- TiGaAl2 (I4/mmm, no. 139): r2SCAN meta-GGA average interband ε_2 from 800 to 2500 nm 14.5, volume-normalized absorption cross-section of a small spherical particle in water, averaged over λ = 700–1350 nm 4.7 μm² per μm³, volume-normalized absorption cross-section of a small spherical particle in water, averaged over λ = 400–700 nm 8.5 μm² per μm³
- HfTiO4 (P2/c, no. 13): HSE06 hybrid DFT enthalpy of formation -3.40 eV/atom; vs experiment: HfTiO4 (orthorhombic alpha-PbO2 type, disordered, Pbcn): formation enthalpy = -2034 kJ/mol (powder, 298 K, oxide-melt solution calorimetry with tabulated oxide enthalpies)
- Be2AlPSe2 (P63mc, no. 186), (11-20) slab: r2SCAN meta-GGA γ_surf 0.61 J/m²
- Nb4VO5 (R-3m, no. 166): r2SCAN+U bulk modulus B_0 206 GPa
- NaBiSe2 (I41/amd, no. 141): r2SCAN+rVV10 density 6.25 g/cm^3, energy above the lowest-energy combination of other phases 33 meV atom⁻¹, cohesive energy of the solid 3.10 eV/atom; vs experiment: NaBiSe2 (NaCl type, disordered cations, Fm-3m): density = 6.4 g/cm³ (powder, pycnometer)
- TaVMn2 (Fm-3m), (331) surface, no spin: r2SCAN meta-GGA electron work function 4.20 eV
- Na2VO3 (Cmc21): r2SCAN+U elastic shear modulus 36 GPa, Young's modulus 93 GPa
- GeN2S2O8F6 (P21/c, no. 14): the Bethe-Salpeter equation for an X-ray absorption spectrum (on r2SCAN's bands) Bethe–Salpeter N 1s photoabsorption cross section at the lowest-energy peak 14.35 Mb
- MgVSiO4 (Pnma, no. 62): r2SCAN+U MFP above which phonons contribute half of κ_L at room temperature from the Boltzmann transport equation with r²SCAN+U 37.7 nm, relative weight of four-phonon processes in the scattering of heat-conducting phonons at room temperature (r2SCAN+U Boltzmann transport) 4.0 %
- ZnWMoO6 (P42nm, no. 102): r2SCAN meta-GGA net magnetization 0.00 μB/atom
- Cs2SrGeO4 (P21/m, no. 11): r2SCAN meta-GGA net magnetization 0.00 μB/atom
- PtInAs (F-43m, no. 216): r2SCAN+rVV10 volume 20.2 A^3/atom
- LaHfTaO6 (Pna21, no. 33): r2SCANh net magnetization 0.00 μB/atom
- ZnGa2SiSb4 (I-42m, no. 121): r2SCAN+rVV10 bulk modulus B_0 58 GPa
- ScGa(BO3)2 (R-3, no. 148): G0W0@r2SCAN (with r2SCAN's spin-orbit coupling added) calculated smallest direct gap from G0W0 with spin-orbit coupling 8.02 eV, calculated G₀W₀+SOC gap difference E_g(direct) − E_g(fundamental) 0.20 eV
- Rb2Ni2(SO4)3 langbeinite: r2SCAN+U elastic shear modulus 41 GPa, Young's modulus 103 GPa
- Fe2CoGa (F-43m): r2SCAN, Reuss's bound at 300 K bulk modulus (Reuss bound) at room temperature calculated with r²SCAN 158.1 GPa
- ZrHgCd2 (P4/mmm, no. 123): r2SCAN meta-GGA elastic shear modulus 33 GPa, Young's modulus 89 GPa
- Fe2Cr3O12 (P21/c, no. 14): r2SCAN+U elastic shear modulus 30 GPa, Young's modulus 66 GPa
- CaLaMg2Au3Te2 (P4/nmm, no. 129): r2SCAN, from the optical spectrum intraband plasma frequency 3.71 eV
- α-AgGaO2: r2SCAN meta-GGA density 7.27 g/cm^3, energy above the lowest-energy combination of other phases -63 meV atom⁻¹, cohesive energy of the solid 4.27 eV/atom
- WRe6Ir (P-6m2, no. 187): r2SCAN meta-GGA density 21.01 g/cm^3, energy above the lowest-energy combination of other phases 98 meV atom⁻¹, cohesive energy of the solid 7.57 eV/atom, N(E_F) 0.73 per eV per atom
- Ac2Be2O5 (C2/c): r2SCAN meta-GGA (remark: without LO-TO splitting) highest phonon wavenumber at q = 0 (without LO–TO splitting) 838 cm⁻¹
- Mg2InPSe2 (P3m1): r2SCAN+rVV10 volume 26.0 A^3/atom
- HfZrRu2 (Fm-3m, no. 225), (2 1 1) slab: r2SCAN meta-GGA γ_surf 2.57 J/m²
- Ag2CdSiTe4 (Pc, no. 7): HSE06+D3 calculated band gap E_g 1.70 eV
- Ca2Nb2O7 (Cc, no. 9): DD-r2SCANH with spin-orbit coupling calculated band gap E_g 3.66 eV; vs experiment: Ca2Nb2O7 (phase not stated): band gap = 4.3 eV (powder)
- KBa4Be4Nb2O6(BO3)4ICl2 (P42nm, no. 102): r2SCAN meta-GGA density 4.14 g/cm^3, cohesive energy of the solid 6.09 eV/atom
- PdAu2Si2Se6 (Pbam): r2SCAN+rVV10 density 6.19 g/cm^3, energy above the lowest-energy combination of other phases 20 meV atom⁻¹, cohesive energy of the solid 3.79 eV/atom
- Y4CoSc3W4O24 (Cc, no. 9): r2SCAN+rVV10 enthalpy of formation -3.13 eV/atom
- NbBeSi (P63/mmc): r2SCAN meta-GGA bulk modulus B_0 178 GPa
- Al2GeS (I-42d, no. 122): Boltzmann equation in r2SCAN fraction of the phonon thermal conductivity carried by interband tunneling at room temperature (r2SCAN BTE) 1.50 %, anisotropy factor κ_lat(max)/κ_lat(min) at room temperature from the BTE with the r2SCAN meta-GGA 1.06, smallest principal value of the lattice thermal conductivity tensor at room temperature from the Boltzmann transport equation with r²SCAN 16.35 W/m-K, ⟨Γ/ω⟩ (phonon BTE, r2SCAN, 300 K) 0.71 %, mean phonon thermal conductivity at room temperature calculated with the r2SCAN functional 16.7 W/m-K